Calculated properties

Formula, Space group, System, Theory, Remark, Result, observed
trigonal HfMn2S6, P-3m1, -, DFT (LDA), -, highest spin magnetic moment among all atomic sites 2.873 μ_B, -
LiAu2SbS4, I-4, -, DFT-HSE06, -, me* 0.18 mₑ, -
tetragonal Hf3NbCN3, P4/mmm, -, MACE-MPA-0 (machine-learned potential), -, softest optical mode frequency at q = 0 (negative if unstable) 83.52 cm^-1, -
tetragonal InAl2NP2, I-4m2, [100]–[001] shear strain: +2.25%, PET-OMAD-S (machine-learned potential), -, "lattice thermal conductivity at 300 K, averaged over x, y and z 12.35 W m-1 K-1; phonon thermal conductivity κph in the plane normal to c at 300 K 15.59 W m-1 K-1; average κL at 300 K (isotopically pure) 12.37 W m-1 K-1", -
theta-MnN, I4/mmm, -, SCAN, -, DOS near EF (about ±0.4 eV) 0.302 states/eV per atom; highest spin magnetic moment among all atomic sites 3.580 μ_B, "MnN (θ, tetragonally distorted rocksalt, I4/mmm): ordered moment 3.3 μB (for Mn, 298 K, neutron powder diffraction)"
tetragonal Nb2Mo3, I4/mmm, -, DFT-PBEsol, -, "C33 416.6 GPa; C44 73.10 GPa; direction-averaged Drude plasma frequency 7.327 eV; Drude ħω_p (ab-plane component) 7.546 eV; ħω_p,c 6.868 eV; bulk resistivity × MFP, directional mean 7.893 10⁻¹⁶ Ω m²", -
orthorhombic GaAl2P3, Pmn2_1, -, DFT-r2SCAN, -, "theoretical density 2.929 g/cm^3; average nearest-neighbor distance 2.367 Å; lattice parameter along the a axis 3.870 Å; b lattice parameter 11.61 Å; c-axis lattice parameter 5.466 Å; ⟨dNN⟩ (P site, 4-fold coordination) 2.369 Å", -
trigonal TaMo3Se7Te, P3m1, -, rVV10, -, K0 48 GPa, -
delafossite ScCuO2, R-3m, "(11-20) biaxial strain, ε = +0.5%", optB88-vdW, -, strain-induced change in total energy 0.628 meV per atom; average of the two in-plane principal stresses (tension taken as positive) 1.557 GPa, -
tetragonal ZrHf2Mo, P4/mmm, -, PET-OMat-S (machine-learned potential), -, K0 99 GPa, -
trigonal Cu2Al3, P-3m1, -, r2SCAN-L, -, DOS near EF (about ±0.2 eV) 0.240 states/eV per atom, -
monoclinic RuGe2, C2/m, -, MGGAC, "doubtful: the average over energy may be far from the value at the Fermi level itself, and can even change the other way", DOS near EF (about ±0.2 eV) 0.161 states/eV per atom, -
orthorhombic HfTaGe, Ima2, -, DFT-r2SCAN, -, λep 0.363; electronic mean free path at T = 300 K 5.285 nm, -
tetragonal Zn2GeSe4, I-42m, -, DFT-PBEsol, -, formation enthalpy -0.5 eV atom⁻¹, -
Ag2ZnGeSeTe3, Cm, -, DFT-HSE06, -, formation enthalpy -0.3 eV atom⁻¹, -
orthorhombic ordered Sn0.5Si0.5O2, P222_1, -, AM05, -, direction-averaged hole mass mh (harmonic mean) 2.810 mₑ, -
orthorhombic GaAsO4, C222_1, -, PET-OMAD-S (machine-learned potential), -, polycrystalline shear modulus in the Voigt-Reuss-Hill approximation 18.04 GPa; polycrystalline Young's modulus (Hill) 40.13 GPa; Voigt-Reuss-Hill Poisson ratio ν_VRH 0.112; longitudinal sound velocity vl (polycrystalline) 3.281 km s⁻¹; transverse acoustic velocity vT in polycrystalline form 2.168 km s⁻¹; θD^el 286.1 K, -
tetragonal BaNa2Y, P4/mmm, -, DFT-HSE06, doubtful: it relaxed to a cell whose proportions differ from the given one's by over 8%, DOS near EF (about ±0.2 eV) 1.028 states/eV per atom; ⟨vF⟩ 2.811 10⁵ m/s, -
Zn2Hg2SSe3, P3m1, -, vdW-DF3-opt1, -, average volume per atom 25 Å³/atom, -
tetragonal BaTeSe2, P4mm, "(001) biaxial strain, ε = +2%", LAK, -, average volume per atom 34 Å³/atom, -
monoclinic Be2Sn2P3Bi, C2, -, DFT-PBEsol, -, softest optical mode frequency at q = 0 (negative if unstable) 70.07 cm^-1, -
orthorhombic Cu3AsS4, Pmn2_1, -, MACE-MPA-0 (machine-learned potential), -, softest optical mode frequency at q = 0 (negative if unstable) 57.40 cm^-1, -
hexagonal V2InN, P6_3/mmc, -, MACE-MPA-0 (machine-learned potential), without LO-TO splitting, highest phonon wavenumber at q = 0 (without LO–TO splitting) 392 cm^-1, -
cubic ordered Ta0.75Nb0.25, Fm-3m, -, DFT-PBEsol, -, average volume per atom 18 Å³/atom, -
orthorhombic Ca3SiO, Imma, "(001) biaxial strain, ε = -2%", DFT-r2SCAN, -, average volume per atom 20 Å³/atom, unstrained Ca3SiO (Pnma): volume 20.98 Å³/atom (diffraction)
tetragonal Ni5SiAs, P4/mmm, at the lattice parameters of Ni5GaAs, DFT-r2SCAN, -, DOS near EF (about ±0.2 eV) 0.587 states/eV per atom, -
tetragonal HfO2, P4_2/nmc, -, DFT-r2SCAN, -, average volume per atom 11 Å³/atom, HfO2 (P21/c): volume 11.53 Å³/atom (diffraction)
rhombohedral SrSb2SnO6, R3, -, DFT (LDA), doubtful, direction-averaged hole mass mh (harmonic mean) 7.306 mₑ, -
hexagonal BaNiZn, P-6m2, -, DFT-HSE06, doubtful: it includes the strain energy of another functional's geometry, formation enthalpy -0.1 eV atom⁻¹, -
tetragonal Ca2HfS4, I4/mmm, -, optPBE-vdW, -, softest optical mode frequency at q = 0 (negative if unstable) -107.5 cm^-1, -
Hg5SeTe4, Imm2, -, PET-OMat-S (machine-learned potential), -, K0 32 GPa, -
AlGaSb2O8, P2, -, DFT-PBEsol, -, formation enthalpy -1.9 eV atom⁻¹, -